Calculated properties

- Mg₃Zn₂CdTe₆ [P31m, No. 157]: PBEsol lattice parameter a 7.726 Å, unit-cell edge length c 7.347 Å, D_calc 4.730 g cm⁻³, mean nearest-neighbor separation 2.697 Å
- GeSi₃O₈ [C2, No. 5], biaxial ε_∥ = -0.75%, (001) plane: PBEsol lattice parameter a 7.054 Å, b lattice parameter 7.050 Å, unit-cell edge length c 7.003 Å, D_calc 2.717 g cm⁻³, mean nearest-neighbor separation 1.634 Å, minimum distance from O to its nearest neighbors 1.619 Å
- simple cubic antimony, under an applied pressure of 6 GPa: r2SCAN lattice parameter a 3.000 Å, D_calc 7.489 g cm⁻³, mean nearest-neighbor separation 3.000 Å, minimum distance from Sb to its nearest neighbors 3.000 Å, distance from Sb to its farthest first-shell neighbor 3.000 Å; vs measured: Sb (Pm-3m) at ambient pressure: a = 3.16 Å (diffraction); Sb (antimony, A7 (arsenic type), R-3m) at ambient pressure: density 6.7 g/cm³
- Ag₄SnIn [R3, No. 146], under an applied pressure of 8 GPa: r2SCAN lattice parameter a 5.188 Å, unit-cell edge length c 13.87 Å, D_calc 10.25 g cm⁻³, mean nearest-neighbor separation 2.883 Å, Ag-site bond distance averaged over the first neighbor shell 2.918 Å
- CdHgS2 [R3m], -1.2% biaxial strain in the (0001) plane: r2SCAN lattice parameter a 4.134 Å, unit-cell edge length c 20.66 Å, D_calc 6.144 g cm⁻³, mean nearest-neighbor separation 2.544 Å, minimum distance from S to its nearest neighbors 2.538 Å, distance from S to its farthest first-shell neighbor 2.559 Å
- Ti (titanium) [Fm3̄m, No. 225]: PBE lattice parameter a 4.109 Å, D_calc 4.584 g cm⁻³, mean nearest-neighbor separation 2.905 Å, minimum distance from Ti to its nearest neighbors 2.905 Å, distance from Ti to its farthest first-shell neighbor 2.905 Å; vs measured: Ti (P63/mmc): density 4.5 g/cm³ (wire); Ti (fcc, Fm-3m): a = 4.02 Å (film, nanostructure, nanocrystalline, initial growth stage, ion-beam sputtered)
- Mg₂AgCd [Fm3̄m, No. 225]: PBEsol lattice parameter a 6.705 Å, D_calc 5.925 g cm⁻³, mean nearest-neighbor separation 2.903 Å, minimum distance from Cd to its nearest neighbors 2.903 Å, distance from Cd to its farthest first-shell neighbor 2.903 Å
- TbFe₄Al₂ [P4₂/mnm, No. 136]: PBE lattice parameter a 7.154 Å, unit-cell edge length c 4.043 Å
- GaAlN2 [P3m1], +3% biaxial strain in the (0001) plane: PBE lattice parameter a 3.268 Å, unit-cell edge length c 15.18 Å, D_calc 4.426 g cm⁻³, mean nearest-neighbor separation 1.946 Å, minimum distance from Al to its nearest neighbors 1.909 Å, distance from Al to its farthest first-shell neighbor 1.964 Å
- SnGeTe2 [P4/mmm]: r2SCAN lattice parameter a 4.371 Å, unit-cell edge length c 6.181 Å, D_calc 6.278 g cm⁻³, mean nearest-neighbor separation 3.090 Å
- TaVO₅ [Cmmm, No. 65], under an applied pressure of 3 GPa: r2SCAN lattice parameter a 7.257 Å, b lattice parameter 9.028 Å, unit-cell edge length c 7.155 Å, D_calc 4.419 g cm⁻³, mean nearest-neighbor separation 1.815 Å, minimum distance from O to its nearest neighbors 1.763 Å
- TiRu₂Al [P4/mmm, No. 123], uniaxial [001] strain of +1%: PBEsol lattice parameter a 3.011 Å, unit-cell edge length c 6.057 Å, D_calc 8.374 g cm⁻³, mean nearest-neighbor separation 2.609 Å, minimum distance from Ti to its nearest neighbors 2.620 Å, distance from Ti to its farthest first-shell neighbor 2.620 Å